Simulation summary

Ti4AlN5 (C2/m)
functional: MACE-MPA-0 (machine-learned potential)
remark: without LO-TO splitting
highest Γ-point phonon frequency: 646 cm⁻¹

BiOBr (bismuth(III) oxybromide) (Pnma)
functional: r²SCAN
remark: without LO-TO splitting
highest Γ-point phonon frequency: 497 cm⁻¹

AgGaO2 (silver gallate) (R-3m), at the lattice parameters of AgInO2
functional: r²SCAN
remark: without LO-TO splitting
highest Γ-point phonon frequency: 530 cm⁻¹
lab value: unstrained AgGaO2 (3-layer polytype, R-3m): highest zone-centre phonon = 674 cm⁻¹ (powder, Raman)

HfZrN2 (P-6m2), -3.6% biaxial strain in the (0001) plane, other dimensions held
functional: PBEsol
remark: without LO-TO splitting
highest Γ-point phonon frequency: 702 cm⁻¹

rock-salt yttrium monoarsenide
functional: PET-MAD-S 1.6 (machine-learned potential)
remark: without LO-TO splitting
highest Γ-point phonon frequency: 180 cm⁻¹

CdHgBr2I2 (P-4m2), under biaxial strain of -3% in the (001) plane
functional: PBE+D3(BJ)
remark: without LO-TO splitting
highest Γ-point phonon frequency: 177 cm⁻¹

MoSeTe, sheet, +0.5% biaxial strain in its plane
functional: PET-MAD-S 1.6 (machine-learned potential)
remark: without LO-TO splitting
highest Γ-point phonon frequency: 313 cm⁻¹

Zn2SSe (P-4m2), -0.75% biaxial strain in the (110) plane
functional: PBE
remark: without LO-TO splitting
highest Γ-point phonon frequency: 273 cm⁻¹

CoPt (Pm-3m)
functional: LDA
remark: without LO-TO splitting
highest Γ-point phonon frequency: 212 cm⁻¹

NaHSn2O5 (Cm)
functional: SevenNet-0 (machine-learned potential)
remark: without LO-TO splitting
highest Γ-point phonon frequency: 3619 cm⁻¹

GaInAs2 (P3m1)
functional: PET-OMAD-S (machine-learned potential)
remark: without LO-TO splitting
highest Γ-point phonon frequency: 245 cm⁻¹

KZnLaH6 (P3m1), under +4.5% shear between [0001] and [1-100]
functional: r2SCAN+D3(BJ)-ATM
remark: without LO-TO splitting
highest Γ-point phonon frequency: 1358 cm⁻¹

Pb2TiZrO6 (P4/mmm)
functional: MACE-MPA-0 (machine-learned potential)
remark: without LO-TO splitting
highest Γ-point phonon frequency: 716 cm⁻¹

CoPt3Ge4 (Pm)
functional: MACE-MPA-0 (machine-learned potential)
remark: without LO-TO splitting
highest Γ-point phonon frequency: 248 cm⁻¹

MgSn3O4 (Cm), +1.2% strain applied along the [001] axis
functional: PBE+D3(BJ)
remark: without LO-TO splitting
highest Γ-point phonon frequency: 557 cm⁻¹

Pt3Hg (Pm-3m), under biaxial strain of +0.8% in the (111) plane
functional: PBEsol
remark: without LO-TO splitting
highest Γ-point phonon frequency: 176 cm⁻¹